Relaxed structures from a DFT study of Rh on Ce's site in CeO2 (Fm-3m)

They can include metastable forms and reference structures, such as a clean host or a free molecule. Learned potentials proposed many of the starting structures, and made any amorphous part.

A periodic cell (Ce38O78Rh, atomic moments summing to 1 μB), relaxed in r2SCAN:
117
Lattice="-8.1565 5.4377 8.1565 -8.1565 -8.1565 5.4377 8.1565 5.4377 8.1565" pbc="T T T"
Rh -0.043 -0.045 0.044
O -1.456 -1.459 1.463
Ce -2.716 -0.03 2.721
O -1.366 1.362 4.047
O 1.358 1.359 3.973
O -4.085 -4.082 4.073
O -4.082 -1.364 4.09
O -1.356 -1.362 4.133
O -4.089 1.361 4.091
Ce -5.439 -5.436 5.394
Ce -5.438 0.02 5.439
Ce -0.005 -0.006 5.427
Ce -2.728 2.717 5.434
Ce 2.729 2.723 5.422
Ce -2.723 -2.721 5.46
O -6.919 -6.916 6.529
O -6.786 -4.116 6.809
O -4.065 -4.068 6.805
O -4.08 -1.354 6.807
O -1.356 -1.357 6.838
O -6.799 -1.338 6.801
O -4.093 1.365 6.808
O -1.365 1.357 6.779
O 1.351 1.36 6.752
O -6.804 1.456 6.803
O -4.133 4.066 6.788
O -1.377 4.077 6.794
O 1.368 4.075 6.8
O 4.105 4.072 6.79
O -6.919 4.348 6.919
Ce -8.16 -5.479 8.111
Ce -5.428 -2.721 8.168
Ce -8.159 0.002 8.164
Ce -2.728 0.008 8.169
Ce -0.008 2.721 8.15
Ce -5.482 2.766 8.162
Ce 2.728 5.434 8.162
O -6.986 4.137 9.449
O -9.503 -4.093 9.503
O -6.787 -4.083 9.516
O -4.064 -4.078 9.522
O -9.511 -1.379 9.514
O -4.079 -1.36 9.532
O -6.798 -1.348 9.516
O -9.502 1.312 9.519
O -6.784 1.384 9.526
O -4.08 1.371 9.52
O -1.357 1.376 9.501
O 1.373 1.363 9.496
O -4.155 4.079 9.511
O -1.395 4.085 9.515
O 1.331 4.084 9.515
O 4.034 4.086 9.514
O -1.372 -1.349 9.581
Ce -5.482 5.429 10.824
Ce -8.145 -2.729 10.867
Ce -2.667 -2.722 10.925
Ce -10.862 -0.009 10.879
Ce -5.419 0.006 10.875
Ce 0.045 0.002 10.874
Ce -8.18 2.717 10.879
Ce -2.727 2.706 10.879
Ce 2.712 2.732 10.876
Ce -0.004 5.45 10.888
O -9.455 -1.367 12.238
O -6.734 -1.367 12.239
O -3.965 -1.362 12.243
O -4.074 1.348 12.236
O -1.373 1.307 12.225
O 1.337 1.459 12.247
O -6.789 4.071 12.187
O -4.08 4.076 12.218
O -1.357 4.058 12.238
O 1.356 4.122 12.24
O -4.09 6.793 12.231
O -1.367 6.802 12.242
O 1.349 6.817 12.249
O -12.133 -1.377 12.254
O -6.795 1.346 12.251
O -9.524 1.353 12.257
O -1.088 -1.482 12.359
Ce -10.876 -2.717 13.594
Ce -8.145 -0.003 13.602
Ce -2.669 -0.044 13.603
Ce -5.425 2.711 13.585
Ce 0.004 2.722 13.592
Ce -2.727 5.438 13.583
Ce -0.006 8.202 13.638
O -1.297 -1.546 14.895
O -1.349 1.289 14.95
O -4.058 1.35 14.948
O -6.8 4.078 14.899
O -4.074 4.073 14.948
O -4.087 6.791 14.942
O -12.288 -1.351 14.969
O -9.536 -1.355 14.956
O -6.79 -1.36 14.959
O -4.05 -1.354 14.964
O -9.506 1.358 14.99
O -6.787 1.362 14.982
O -1.355 4.061 14.955
O -1.367 6.812 14.951
O -1.296 9.573 15.145
Ce -10.889 -0.005 16.326
Ce -5.431 0.006 16.326
Ce -8.152 2.724 16.319
Ce -2.717 2.704 16.315
Ce -5.433 5.44 16.288
Ce -2.717 8.154 16.342
O -6.811 4.069 17.571
O -6.787 1.354 17.732
O -4.063 1.365 17.662
O -4.076 4.09 17.668
O -4.069 6.802 17.672
O -9.514 1.359 17.753
Ce -5.438 2.768 19.032
O -6.561 4.317 20.156

A periodic cell (Ce19O40Rh, charge +7, atomic moments summing to 1.9 μB), relaxed in r2SCAN with forces of up to 0.17 eV/Å left:
60
Lattice="-2.7188 5.4377 8.1565 8.1565 5.4377 2.7188 -8.1565 5.4377 -2.7188" pbc="T T T"
O -6.81 6.402 -1.604
O -4.346 4.069 -1.271
O -4.131 6.801 -1.259
Ce 0.014 5.439 0.041
Ce -2.78 8.041 0.042
Ce -2.915 2.95 0.076
O -0.986 1.222 0.152
Ce -5.417 5.497 0.154
O 0.013 9.62 1.143
O -6.784 6.824 1.327
O 1.443 4.012 1.389
O -1.338 6.731 1.44
O 1.423 6.843 1.389
O -3.971 9.511 1.392
O -1.303 9.532 1.378
O -1.357 3.961 1.474
O -4.108 4.162 1.492
O -4.047 6.8 1.464
Ce 2.833 5.41 2.736
Ce 0.078 2.819 2.819
Ce -5.383 8.146 2.772
Ce -2.677 5.426 2.855
Ce 0.024 7.932 2.911
Ce -2.842 10.876 2.863
O -1.362 12.239 3.881
O 1.357 9.47 3.969
O 1.445 4.072 4.095
O 1.478 6.73 4.147
O 4.235 6.849 4.135
O -6.689 9.448 4.117
O -4.058 9.539 4.136
O -1.371 9.49 4.096
O -1.267 4.045 4.222
O -1.291 6.756 4.172
O -4.093 12.213 4.164
O -4.041 6.801 4.254
O -9.245 9.549 4.342
Rh -10.402 10.824 5.142
Ce -2.698 8.26 5.418
Ce 0.011 10.841 5.389
Ce 0.143 5.383 5.479
Ce 2.74 8.143 5.505
Ce -5.478 10.893 5.498
Ce -2.649 13.549 5.452
O -1.495 6.698 6.724
O -1.329 12.199 6.732
O -1.372 9.479 6.817
O 1.358 9.484 6.767
O 1.406 12.149 6.773
O 1.326 6.784 6.873
O 4.11 9.463 6.914
O -4.177 9.612 6.864
O -4.075 12.381 6.859
O -4.167 6.983 7.088
Ce 2.716 10.815 8.108
Ce 0.148 13.409 8.126
Ce 0.034 8.175 8.151
O 1.513 9.472 9.5
O 1.448 12.201 9.511
O 4.574 9.927 9.576

A periodic cell (Ce38O78Rh, charge +7, atomic moments summing to 1.9 μB), relaxed in r2SCAN:
117
Lattice="-8.1565 5.4377 8.1565 -8.1565 -8.1565 5.4377 8.1565 5.4377 8.1565" pbc="T T T"
O -1.359 -1.278 1.345
Ce -2.882 -0.031 2.884
O -1.363 1.365 3.823
O 1.389 1.415 3.977
O -4.095 -4.1 4.092
O -4.123 -1.376 4.12
O -1.403 -1.389 4.124
O -4.104 1.327 4.129
Ce -5.387 -5.426 5.415
Ce -0.002 0.005 5.397
Ce -2.678 2.732 5.423
Ce 2.73 2.737 5.441
Ce -2.736 -2.748 5.513
Ce -5.48 -0.048 5.477
O -1.336 1.35 6.665
O 1.362 1.364 6.724
O -6.801 -4.216 6.792
O -4.097 -4.096 6.795
O -6.82 -1.413 6.814
O -4.085 -1.382 6.823
O -6.778 1.343 6.822
O -4.04 1.314 6.809
O -3.965 4.031 6.763
O -1.295 4.084 6.797
O 1.455 4.095 6.8
O 4.231 4.075 6.807
O -1.347 -1.368 6.855
O -6.529 4.12 7.019
Ce -2.683 -0.029 8.141
Ce -5.27 2.564 8.134
Ce 0.024 2.75 8.101
Ce -8.121 -5.311 8.243
Ce -5.441 -2.708 8.156
Ce -8.155 0.024 8.19
Ce -2.712 5.426 8.157
Ce 2.748 5.447 8.172
O -8.189 4.211 9.275
O -1.324 1.381 9.434
O -9.471 -4.054 9.525
O -4.084 -4.064 9.522
O -6.804 -4.03 9.518
O -4.081 -1.387 9.523
O -9.503 -1.322 9.529
O -6.793 -1.265 9.53
O -4.022 1.309 9.521
O 1.368 1.384 9.468
O -4.248 4.053 9.531
O -1.413 4.08 9.511
O 1.377 4.087 9.512
O -1.366 -1.347 9.64
O -9.537 1.395 9.581
O -6.772 1.531 9.586
O 4.138 4.054 9.558
Ce 0.025 0.119 10.733
Ce -2.792 -2.718 10.808
Ce -8.141 -2.669 10.914
Ce -10.887 -0.023 10.9
Ce -5.452 0.003 10.89
Ce -2.712 2.747 10.864
Ce 2.703 2.702 10.879
Ce 0.007 5.407 10.886
Ce -5.319 5.481 10.971
Ce -8.214 2.542 11.088
O -6.8 4.078 12.072
O -12.301 -1.378 12.24
O -4.082 -1.312 12.238
O 1.352 1.292 12.206
O -4.15 1.441 12.236
O -1.403 1.373 12.184
O 1.34 4.026 12.249
O -1.354 4.059 12.245
O -9.546 -1.378 12.263
O -6.791 -1.367 12.271
O -9.544 1.302 12.329
O -6.839 1.328 12.326
O -4.057 4.129 12.252
O -4.049 6.809 12.267
O -1.322 6.786 12.272
O 1.353 6.781 12.262
O -1.463 -1.185 12.457
Rh -15.861 -2.774 13.234
Ce -2.928 0.215 13.608
Ce -0.012 2.697 13.579
Ce -5.483 2.775 13.614
Ce -2.683 5.431 13.609
Ce 0.042 8.107 13.569
O -0.991 -1.492 13.688
Ce -8.152 -0.048 13.684
O -14.925 -1.818 14.63
O -6.821 4.093 14.871
O -9.503 -1.38 14.986
O -6.721 -1.368 14.985
O -12.25 -1.347 14.986
O -3.922 -1.32 15.007
O -1.396 1.27 14.969
O -9.524 1.353 15.037
O -6.821 1.365 15.044
O -4.151 1.433 14.961
O -4.076 4.102 14.956
O -1.344 4.094 14.966
O -4.082 6.803 14.97
O -1.36 6.923 14.994
O -0.893 9.919 14.966
Ce -10.853 -0.004 16.338
Ce -5.452 0.003 16.347
Ce -8.152 2.71 16.342
Ce -2.697 2.761 16.322
Ce -5.449 5.427 16.269
Ce -2.823 8.043 16.327
O -4.041 1.35 17.649
O -6.772 4.1 17.608
O -4.051 4.06 17.671
O -4.09 6.775 17.665
O -9.532 1.339 17.769
O -6.773 1.342 17.777
Ce -5.333 2.704 18.955
O -6.971 3.959 20.225

A periodic cell (Ce38O78Rh, charge +7, atomic moments summing to 1.8 μB), relaxed in r2SCAN with forces of up to 0.11 eV/Å left:
117
Lattice="-8.1565 5.4377 8.1565 -8.1565 -8.1565 5.4377 8.1565 5.4377 8.1565" pbc="T T T"
O -1.347 -1.173 1.144
Ce -2.864 -0.012 2.842
O -1.364 1.393 3.825
O -1.38 -1.362 3.982
O 1.397 1.413 4.037
O -4.061 -4.055 4.087
O -4.099 -1.347 4.102
O -4.097 1.351 4.098
Ce -5.348 -5.361 5.43
Ce 0.012 0.023 5.396
Ce 2.726 2.723 5.433
Ce -2.701 2.751 5.415
Ce -2.701 -2.716 5.472
Ce -5.45 -0.021 5.464
O -6.828 -6.89 6.749
O -1.351 1.37 6.665
O 1.35 1.367 6.75
O -6.778 -4.094 6.791
O -4.059 -4.066 6.782
O -4.072 -1.35 6.793
O -6.819 -1.349 6.793
O -1.342 -1.347 6.791
O -6.778 1.397 6.791
O -4.058 1.369 6.804
O -4.091 4.079 6.762
O -1.339 4.098 6.786
O 1.455 4.1 6.788
O 4.27 4.076 6.79
O -6.826 4.191 6.835
Ce -5.452 -2.678 8.123
Ce -2.701 0.018 8.111
Ce 0.02 2.75 8.1
Ce -8.101 -5.298 8.245
Ce -8.158 0.034 8.171
Ce -5.345 2.666 8.154
O -1.335 1.38 9.438
O -9.476 -4.024 9.519
O -6.792 -4.031 9.515
O -4.097 -4.05 9.484
O -9.505 -1.292 9.514
O -6.806 -1.299 9.508
O -4.101 -1.349 9.482
O -6.792 1.434 9.539
O -4.061 1.357 9.497
O 1.346 1.37 9.484
O 4.097 4.05 9.546
O -4.084 4.078 9.511
O -1.353 4.086 9.495
O 1.384 4.088 9.491
O -6.797 4.183 9.467
O -1.382 -1.337 9.603
O -9.542 1.457 9.567
Ce -2.868 -2.686 10.74
Ce 0.018 0.097 10.764
Ce -2.704 2.741 10.838
Ce 0.018 5.399 10.845
Ce -8.141 -2.664 10.896
Ce -10.861 -0.002 10.901
Ce -5.463 0.024 10.86
Ce 2.697 2.718 10.879
Ce -5.34 5.453 10.943
Ce -8.136 2.643 10.978
O -12.245 -1.337 12.228
O -9.51 -1.345 12.244
O -6.776 -1.347 12.249
O -4.062 -1.307 12.192
O -1.385 1.281 12.174
O 1.364 1.309 12.2
O -4.117 1.422 12.22
O -1.35 4.03 12.227
O 1.352 4.038 12.234
O -6.791 4.092 12.202
O -4.058 4.116 12.237
O -1.317 6.764 12.22
O 1.364 6.771 12.228
O -9.492 1.361 12.302
O -6.811 1.369 12.258
O -4.035 6.818 12.262
O -1.352 -1.532 12.448
Ce 0.055 8.037 13.499
Rh -15.565 -2.709 13.589
Ce -10.852 -2.707 13.588
Ce -5.408 -2.706 13.59
Ce -8.14 -0.009 13.643
Ce -2.878 0.178 13.55
Ce -0.001 2.708 13.571
Ce -5.464 2.767 13.615
Ce -2.697 5.419 13.589
O -0.786 -1.465 13.673
O -1.378 1.247 14.946
O -4.112 1.401 14.931
O -6.82 4.089 14.948
O -4.074 4.088 14.95
O -1.345 4.089 14.948
O -9.495 -1.36 14.957
O -6.705 -1.36 14.952
O -12.246 -1.334 14.974
O -3.886 -1.334 14.952
O -6.805 1.374 14.991
O -4.113 6.775 14.966
O -1.379 6.927 14.951
O -9.509 1.371 15.074
O -0.781 9.633 16.231
Ce -10.854 -0.011 16.324
Ce -5.432 0.014 16.308
Ce -8.149 2.717 16.34
Ce -2.693 2.757 16.307
Ce -5.464 5.411 16.282
Ce -2.88 7.998 16.346
O -4.039 1.362 17.634
O -6.765 1.325 17.7
O -6.796 4.087 17.693
O -4.058 4.06 17.657
O -4.118 6.754 17.678
O -9.521 1.347 17.919
Ce -5.347 2.728 18.948
O -6.801 3.995 20.431

A periodic cell (Ce19O40Rh, charge +7, atomic moments summing to 1.8 μB), relaxed in r2SCAN with forces of up to 0.18 eV/Å left:
60
Lattice="-2.7188 5.4377 8.1565 8.1565 5.4377 2.7188 -8.1565 5.4377 -2.7188" pbc="T T T"
O -4.139 4.192 -1.38
O -7.691 5.955 -1.355
O -6.756 6.958 -1.371
O -4.082 6.919 -1.322
Ce -2.866 2.904 -0.001
Ce -0.007 5.433 0.003
Ce -2.711 8.181 -0.041
Ce -5.283 5.638 0.1
O -1.149 9.674 1.067
O 1.337 6.831 1.281
O -3.995 9.553 1.336
O 1.405 4.137 1.376
O -4.042 4.204 1.402
O -1.384 6.771 1.396
O -6.794 6.854 1.377
O -4.038 6.883 1.437
O -1.357 3.937 1.45
Ce 2.753 5.487 2.71
O 1.963 8.967 2.711
Ce -2.731 5.425 2.804
Ce -0.105 7.995 2.752
Ce -5.437 8.194 2.755
Ce -2.8 10.829 2.769
Ce 0.052 2.896 2.866
O 1.386 9.492 3.934
O -1.397 12.254 3.879
O -1.41 9.497 4.008
O 1.41 4.133 4.107
O 1.355 6.758 4.111
O 4.233 6.858 4.092
O -6.887 9.509 4.084
O -4.113 9.523 4.09
O -4.13 12.193 4.082
O -4.087 6.802 4.243
O -1.364 6.799 4.166
O -1.331 4.091 4.287
Ce 2.753 8.121 5.433
Ce -2.743 8.21 5.44
Ce -0.062 10.943 5.378
Ce -2.76 13.512 5.373
Ce 0.03 5.47 5.494
Ce -5.488 10.896 5.454
O 1.343 9.562 6.657
O -1.351 12.246 6.678
O 1.271 6.849 6.824
O -4.122 9.468 6.815
O -1.369 9.488 6.759
O 4.063 9.464 6.765
O -4.092 12.249 6.81
O 1.329 12.235 6.784
O -1.719 6.51 6.883
O -4.147 6.551 7.411
O -1.599 14.953 7.374
Ce 0.062 8.3 8.089
Ce 2.663 10.872 8.07
Ce 0.073 13.499 8.144
O 1.395 9.578 9.438
O 4.146 9.59 9.355
O 1.394 12.317 9.477
Rh 5.213 10.681 10.573

A periodic cell (Ce38O78Rh, charge +6, atomic moments summing to 2.8 μB), relaxed in r2SCAN:
117
Lattice="-8.1565 5.4377 8.1565 -8.1565 -8.1565 5.4377 8.1565 5.4377 8.1565" pbc="T T T"
O -1.356 -1.221 1.193
Ce -2.862 -0.03 2.831
O -1.367 1.378 3.824
O -1.387 -1.374 3.994
O 1.386 1.4 4.049
O -4.069 -4.07 4.095
O -4.102 -1.36 4.104
O -4.097 1.338 4.097
Ce -5.363 -5.389 5.441
Ce 0.004 0.008 5.403
Ce -2.705 2.738 5.417
Ce 2.725 2.713 5.439
Ce -2.709 -2.729 5.476
Ce -5.453 -0.026 5.465
O -1.356 1.359 6.673
O -6.815 -6.875 6.755
O -6.785 -4.095 6.797
O -4.065 -4.077 6.794
O -6.82 -1.358 6.799
O -4.078 -1.359 6.798
O -1.348 -1.358 6.798
O -6.785 1.377 6.798
O -4.065 1.36 6.803
O 1.346 1.354 6.759
O -4.077 4.066 6.77
O -1.336 4.085 6.79
O 1.45 4.089 6.794
O 4.264 4.067 6.798
O -6.816 4.158 6.841
Ce -5.453 -2.69 8.131
Ce -2.708 0.012 8.12
Ce 0.014 2.735 8.112
Ce -8.101 -5.32 8.232
Ce -8.164 0.017 8.173
Ce -5.364 2.673 8.155
Rh -7.459 5.439 8.158
Ce -2.698 5.439 8.157
Ce 2.741 5.439 8.157
O -4.097 -4.055 9.498
O -9.481 -4.044 9.524
O -6.796 -4.048 9.516
O -4.101 -1.356 9.492
O -9.515 -1.315 9.519
O -6.811 -1.311 9.512
O -6.802 1.417 9.541
O -4.069 1.353 9.501
O -1.341 1.367 9.45
O 1.34 1.357 9.496
O 4.074 4.04 9.55
O -4.082 4.073 9.515
O -1.355 4.076 9.503
O 1.37 4.077 9.5
O -6.793 4.161 9.462
O -1.387 -1.344 9.601
O -9.544 1.421 9.566
Ce -2.863 -2.687 10.767
Ce 0.011 0.074 10.792
Ce -2.71 2.736 10.842
Ce -8.145 -2.677 10.897
Ce -10.867 -0.015 10.91
Ce -5.468 0.016 10.865
Ce 2.689 2.704 10.888
Ce -5.362 5.447 10.928
Ce 0.011 5.397 10.855
Ce -8.145 2.646 10.961
O -12.238 -1.351 12.238
O -9.511 -1.355 12.249
O -4.083 -1.319 12.202
O -1.387 1.299 12.187
O 1.355 1.304 12.212
O -4.116 1.408 12.224
O -1.358 4.036 12.234
O 1.346 4.032 12.24
O -6.802 4.083 12.206
O -4.07 4.108 12.239
O -1.324 6.765 12.228
O 1.36 6.769 12.236
O -6.786 -1.356 12.254
O -9.498 1.354 12.304
O -6.816 1.364 12.255
O -4.047 6.81 12.265
O -1.359 -1.5 12.407
Ce 0.056 8.039 13.521
Ce -8.142 -0.014 13.64
Ce -2.862 0.153 13.55
Ce -0.008 2.703 13.58
Ce -5.467 2.754 13.614
Ce -2.707 5.417 13.594
O -0.841 -1.437 13.689
O -4.112 1.387 14.932
O -9.493 -1.364 14.962
O -6.706 -1.368 14.958
O -12.233 -1.345 14.98
O -3.892 -1.346 14.956
O -1.383 1.25 14.959
O -6.809 1.367 14.993
O -6.822 4.079 14.954
O -4.082 4.08 14.955
O -1.353 4.079 14.954
O -4.114 6.772 14.977
O -1.383 6.907 14.952
O -9.513 1.362 15.08
O -0.842 9.595 16.222
Ce -10.861 -0.017 16.335
Ce -5.431 0.008 16.313
Ce -8.153 2.713 16.349
Ce -2.707 2.742 16.315
Ce -5.467 5.404 16.296
Ce -2.862 8.004 16.359
O -4.047 1.349 17.645
O -6.772 1.32 17.701
O -6.803 4.076 17.703
O -4.07 4.051 17.67
O -4.116 6.75 17.686
O -9.524 1.342 17.933
Ce -5.364 2.712 18.98
O -6.794 3.997 20.446

A periodic cell (Ce19O40Rh, atomic moments summing to 1 μB), relaxed in r2SCAN with forces of up to 0.25 eV/Å left:
60
Lattice="-2.7188 5.4377 8.1565 8.1565 5.4377 2.7188 -8.1565 5.4377 -2.7188" pbc="T T T"
O -4.112 4.064 -1.369
O -6.584 7.035 -1.152
Ce -2.686 2.669 -0.002
Ce -5.43 5.483 -0.014
Ce -2.708 8.16 -0.032
O -1.27 9.585 1.143
O -4.071 4.064 1.335
O 1.323 4.212 1.334
O 1.363 6.931 1.345
O 1.258 9.786 1.252
O -1.376 4.044 1.374
O 4.009 4.083 1.383
O -6.818 6.787 1.439
O -4.083 6.794 1.364
O -1.357 6.814 1.399
O 4.094 6.809 1.365
O -4.03 9.512 1.38
Ce 0.045 2.722 2.72
Ce -2.727 5.42 2.715
Ce 2.721 5.458 2.724
Ce -5.439 8.151 2.728
Ce 0.005 8.216 2.678
Ce -2.674 10.857 2.679
O 7.044 6.69 3.967
O -1.371 9.503 3.994
O 1.361 9.51 4.026
O -1.387 12.232 4.019
O -1.341 4.083 4.117
O 1.388 4.086 4.077
O -4.084 6.797 4.107
O 1.375 6.804 4.052
O 4.162 6.791 4.085
O -6.877 9.523 4.063
O -4.096 9.502 4.095
O -4.116 12.222 4.069
O -1.351 6.811 4.163
O -9.732 9.59 4.152
Ce 2.713 8.159 5.418
Ce -5.444 10.856 5.421
Ce 0.004 10.887 5.433
Ce -2.762 13.592 5.424
Ce -0.05 5.448 5.467
Ce -2.732 8.095 5.475
O -1.368 9.484 6.749
O 4.088 9.516 6.728
O 1.294 6.802 6.764
O -4.094 9.404 6.8
O 1.359 9.522 6.776
O -4.043 12.131 6.809
O -6.709 12.221 6.759
O -1.348 12.252 6.769
O 1.346 12.255 6.824
O -4.012 6.568 6.868
O -1.48 6.693 7.041
Ce -0.04 13.648 8.147
Ce -0.014 8.156 8.186
Ce 2.704 10.838 8.16
Ce -2.723 10.876 8.152
O 3.935 9.355 9.372
Rh 5.408 10.848 10.845

A periodic cell (Ce19O40Rh, charge +7, net moment 2 μB), relaxed in HSE06 with forces of up to 0.12 eV/Å left:
60
Lattice="-2.7188 5.4377 8.1565 8.1565 5.4377 2.7188 -8.1565 5.4377 -2.7188" pbc="T T T"
O -6.835 6.812 -1.456
O -4.184 4.029 -1.299
O -4.111 6.785 -1.318
Ce -2.733 2.742 -0.039
Ce -2.809 8.007 -0.037
Ce -5.308 5.381 0.172
O -0.004 9.527 0.994
O 1.363 4.097 1.331
O -6.807 6.781 1.26
O -3.895 9.473 1.338
O 1.235 9.479 1.317
O -1.347 3.945 1.386
O -4.044 4.081 1.403
O -4.076 6.734 1.352
O 1.444 6.779 1.359
O -1.344 6.809 1.479
Ce 2.79 5.426 2.675
Ce -5.419 8.132 2.68
Ce -0.004 2.856 2.835
Ce -2.695 5.413 2.772
Ce -2.865 10.94 2.757
Ce 0.037 7.931 2.922
O 6.703 6.223 3.607
O -1.417 9.513 3.83
O -4.067 6.844 3.971
O -9.932 10.038 4.007
O -1.43 12.273 3.963
O -1.276 4.072 4.126
O 1.436 4.062 4.069
O 1.413 6.719 4.1
O 4.104 6.834 4.076
O -6.906 9.461 4.097
O 1.364 9.461 4.055
O -4.167 9.568 4.064
O -4.165 12.247 4.109
O -1.3 6.81 4.34
Ce -2.798 8.317 5.28
Ce -0.02 10.887 5.316
Ce 0.124 5.376 5.429
Ce 2.728 8.15 5.446
Ce -2.776 13.548 5.417
Ce -5.525 10.87 5.48
O -3.854 6.738 6.558
O -1.353 9.48 6.673
O 1.398 9.555 6.741
O 1.362 12.203 6.721
O -1.356 12.334 6.737
O 1.193 6.813 6.811
O -4.15 9.505 6.79
O 4.133 9.512 6.844
O -4.099 12.212 6.826
Ce 2.742 10.887 8.032
Ce 0.143 8.374 8.127
Ce 0.135 13.41 8.121
O -1.668 6.67 8.172
Ce -2.712 10.86 8.156
O 1.479 12.227 9.444
O 1.338 9.523 9.46
O 3.884 9.526 9.638
Rh 5.007 10.84 10.427

A periodic cell (Ce19O40Rh, charge +6, net moment 3 μB), relaxed in HSE06:
60
Lattice="-2.7188 5.4377 8.1565 8.1565 5.4377 2.7188 -8.1565 5.4377 -2.7188" pbc="T T T"
O -6.818 6.827 -1.439
O -4.12 4.037 -1.306
O -4.119 6.789 -1.337
Ce -2.718 2.719 -0.041
Ce -2.818 7.996 -0.025
Ce -5.356 5.346 0.13
O 0.054 9.463 0.966
O 1.356 4.075 1.33
O -4.102 6.724 1.35
O 1.418 6.739 1.346
O -6.823 6.787 1.261
O -3.901 9.467 1.345
O 1.41 9.477 1.321
O -1.356 3.949 1.375
O -4.062 4.067 1.398
O -1.37 6.805 1.465
Ce 2.778 5.426 2.682
Ce -5.442 8.132 2.684
Ce -0.017 2.845 2.826
Ce -2.706 5.422 2.757
Ce 0.062 7.998 2.848
Ce -2.851 10.938 2.755
O 6.735 6.245 3.642
O -1.422 9.528 3.835
O -4.078 6.847 3.977
O -9.92 10.023 3.973
O -1.432 12.286 3.973
O -1.285 4.081 4.098
O 1.42 4.069 4.066
O 1.416 6.746 4.073
O 4.108 6.819 4.08
O -6.927 9.485 4.09
O 1.352 9.477 4.087
O -4.174 9.563 4.065
O -4.166 12.253 4.109
O -1.302 6.827 4.31
Ce -2.794 8.296 5.277
Ce -0.019 10.901 5.337
Ce 0.098 5.399 5.405
Ce 2.725 8.152 5.447
Ce -2.778 13.569 5.431
Ce -5.523 10.866 5.473
O -3.839 6.713 6.585
O -1.345 9.472 6.68
O 1.353 12.219 6.728
O -1.369 12.331 6.737
O 1.188 6.829 6.79
O -4.123 9.492 6.784
O 1.401 9.565 6.762
O -4.109 12.202 6.823
O 4.127 9.526 6.856
Ce 0.142 8.371 8.129
Ce 2.73 10.912 8.057
Ce 0.068 13.473 8.146
O -1.635 6.61 8.197
Ce -2.717 10.854 8.153
O 1.333 9.531 9.468
O 1.453 12.24 9.461
O 3.885 9.515 9.662
Rh 5.032 10.783 10.484

A periodic cell (Ce19O40Rh, charge +5, net moment 2 μB), relaxed in HSE06 with forces of up to 0.16 eV/Å left:
60
Lattice="-2.7188 5.4377 8.1565 8.1565 5.4377 2.7188 -8.1565 5.4377 -2.7188" pbc="T T T"
O -4.129 4.034 -1.321
O -6.812 6.791 -1.284
Ce -2.719 2.723 -0.024
Ce -2.807 8.015 -0.044
Ce -5.385 5.382 0.083
O 0.069 9.583 1.029
O 1.348 4.095 1.309
O -4.099 6.74 1.324
O 1.419 6.744 1.342
O -6.82 6.773 1.318
O -3.893 9.479 1.333
O 1.419 9.454 1.334
O -1.357 3.976 1.353
O -4.067 4.074 1.403
O -1.37 6.828 1.455
Ce -2.716 5.414 2.74
Ce 2.774 5.42 2.676
Ce -5.441 8.118 2.677
Ce -2.837 10.961 2.728
Ce 0.001 2.796 2.762
Ce 0.058 7.992 2.842
O 6.702 6.346 3.681
O -1.427 9.516 3.817
O 1.43 4.049 4.043
O -4.083 6.839 3.972
O -9.88 9.932 3.981
O -1.423 12.275 3.969
O -1.296 4.076 4.068
O 1.393 6.731 4.062
O 4.067 6.83 4.077
O -6.913 9.458 4.071
O 1.337 9.463 4.085
O -4.172 9.566 4.051
O -4.171 12.257 4.093
O -1.312 6.821 4.308
Ce -2.796 8.305 5.269
Ce 0.068 5.361 5.398
Ce 2.704 8.152 5.448
Ce -0.018 10.885 5.351
Ce -2.748 13.591 5.431
Ce -5.514 10.863 5.453
O -3.808 6.716 6.582
O -1.356 9.465 6.661
O 1.362 12.194 6.748
O -1.351 12.319 6.738
O 1.175 6.804 6.784
O -4.128 9.505 6.768
O 1.385 9.536 6.777
O -6.8 12.213 6.795
O -4.087 12.226 6.812
O 4.118 9.526 6.867
Ce -2.713 10.858 8.132
Ce 2.724 10.881 8.07
Ce 0.078 13.464 8.135
O -1.668 6.672 8.237
Ce 0.084 8.3 8.156
O 1.322 9.501 9.471
O 1.47 12.223 9.467
O 3.906 9.571 9.72
Rh 5.091 10.857 10.515

A periodic cell (Ce19O40Rh, charge +4, net moment 1 μB), relaxed in HSE06 with forces of up to 0.14 eV/Å left:
60
Lattice="-2.7188 5.4377 8.1565 8.1565 5.4377 2.7188 -8.1565 5.4377 -2.7188" pbc="T T T"
O -4.118 4.033 -1.328
O -6.781 6.809 -1.254
Ce -2.79 8.045 -0.063
Ce -2.699 2.683 -0.016
Ce -5.371 5.38 0.078
O 0.083 9.605 1.038
O -1.366 3.997 1.344
O 1.329 4.099 1.301
O -4.095 6.745 1.316
O 1.419 6.75 1.343
O -6.814 6.76 1.325
O -3.883 9.489 1.329
O 1.44 9.46 1.349
O -4.066 4.074 1.402
O -1.364 6.846 1.455
Ce -0.018 2.76 2.729
Ce -2.719 5.414 2.732
Ce 2.754 5.416 2.682
Ce -5.444 8.116 2.671
Ce -2.82 10.979 2.711
Ce 0.055 8.002 2.842
O 6.672 6.439 3.767
O -1.424 9.51 3.809
O 1.424 4.036 4.038
O -1.302 4.07 4.044
O -4.086 6.835 3.969
O -4.176 9.561 4.048
O -9.868 9.891 3.963
O -1.416 12.272 3.991
O 1.37 6.723 4.06
O 4.028 6.829 4.077
O -6.913 9.45 4.065
O 1.339 9.459 4.093
O -4.172 12.261 4.092
O -1.325 6.815 4.31
Ce -2.805 8.299 5.27
Ce 0.048 5.345 5.396
Ce -5.507 10.853 5.448
Ce -0.013 10.887 5.353
Ce 2.696 8.148 5.451
Ce -2.759 13.613 5.451
O -3.81 6.726 6.595
O -1.352 9.469 6.651
O 1.169 6.795 6.775
O -4.119 9.494 6.764
O 1.39 9.53 6.787
O -6.78 12.215 6.785
O -4.075 12.203 6.811
O 1.362 12.193 6.753
O -1.345 12.316 6.752
O 4.116 9.532 6.852
Ce -2.715 10.855 8.13
Ce 2.736 10.869 8.095
Ce 0.08 13.47 8.139
O -1.661 6.745 8.249
Ce 0.075 8.286 8.152
O 1.294 9.501 9.483
O 1.469 12.212 9.471
O 3.895 9.515 9.659
Rh 5.118 10.857 10.516
